DFT results

Calculations on Na2CaOF2 (space group P4/mmm) (-1% biaxial strain in the (001) plane) with HSE06@PBE yield a theoretical smallest valence-to-conduction band gap at the same k-point of 3.829 eV.
Experimentally, unstrained Ti4AlN3 (P63/mmc) has a volume of 11.33 Å³/atom (diffraction). Calculations on 413 MAX phase Ti4AlN3 (+2% biaxial strain in the (0001) plane) with DFT-PBEsol yield a V/N of 11 Å³/atom.
Calculations on Ca2HgSb (space group Fm-3m) with DFT-PBEsol yield an elastic stiffness coefficient c44 of 21.47 GPa, a ν (Hill average) of 0.348, a v_L (polycrystal) of 3.081 km/s, a shear sound speed (polycrystalline) of 1.487 km/s and a Debye temperature Θ_D from the average sound velocity of 166.0 K.
In the lab, MgTiO3 (R-3) shows a highest zone-centre phonon of 714 cm⁻¹ (powder, 293 K, Raman spectroscopy). With DFT (r2SCAN), we obtain for MgTiO3 (magnesium titanate) (space group R3m) (remark: without LO-TO splitting) a highest optical phonon frequency at Γ of 736 cm⁻¹.
Experiment gives Fe (Im-3m) an ordered moment of 2.18 μB (for Fe, net of 3d and 4s parts, neutron diffraction). With DFT (LDA), we obtain for bcc iron a DOS near E_F (about ±0.2 eV) of 0.901 states/eV per atom, an average electron speed at the Fermi level of 4.227 10⁵ m/s, a spin polarisation in the vicinity of the Fermi level of 45.54 % and a maximum spin magnetic moment on a single atom of 2.205 μB.
With DFT-PBE, we obtain for Y2ScGaN4 (space group R3m) a hole effective mass (harmonic mean over directions) of 0.603 m_0.
Calculations on ordered Sn0.5Ge0.5Se (space group Pmn21) with HSE06@PBE yield a theoretical E_gap of 0.9 eV.
With DFT-PBEsol, we obtain for In7NP3As3 (space group Imm2) (+1.5% biaxial strain in the (001) plane) an elastic strain energy of 2.797 meV per atom and a half-trace of the in-plane stress tensor (compression negative) of 1.223 GPa.
With rev-vdW-DF2, we obtain for ordered GeS0.25Se0.75 (space group Pm) (-1% biaxial strain in the (001) plane) an a-axis length of 4.327 Å, a b of 3.801 Å, a lattice parameter c of 10.92 Å, a crystallographic density D_x of 5.174 g/cm3, an average nearest-neighbour interatomic distance of 2.539 Å and a minimum first-shell coordination distance d_min of Ge of 2.439 Å.
Calculations on monoclinic indium monoselenide (+2.25% uniaxial strain along [010]) with PBE+D3(BJ) yield a longest Se–neighbour distance in the first coordination sphere of 2.741 Å and a ⟨ε_⊥⟩ of -0.919 %.
Calculations on TiGeO4 (space group Pmmm) (on the lattice of SnGeO4) with DFT-PBE yield a hole effective mass (harmonic mean over directions) of 1.823 m_0.
When GeO2 (rutile, P42/mnm) is measured, the band gap is 4.68 eV. Calculations on β-quartz germania with mBJ yield a theoretical E_gap of 5.4 eV.
Calculations on TaNb5C5 (space group Cm) with PET-OMat-S (machine-learned potential) yield a formation enthalpy of -0.6 eV per atom.
Calculations on LaZnGa (space group P-6m2) with SevenNet-0 (machine-learned potential) yield an elastic stiffness coefficient c44 of 11.57 GPa, a ν (Hill average) of 0.407, a v_L (polycrystal) of 3.205 km/s, a shear sound speed (polycrystalline) of 1.267 km/s and a Debye temperature Θ_D from the average sound velocity of 149.3 K.
With DFT (LDA), we obtain for PtMn3 (space group Pm-3m) (remark: not the ground state) a net magnetization of 0.3 μB per atom.
Calculations on β-Ge3N4 (space group P63/m) (+1.2% uniaxial strain along [1-100]) with DFT-PBEsol yield an elastic strain energy of 1.057 meV per atom and a uniaxial stress σ (positive in tension) of 2.497 GPa.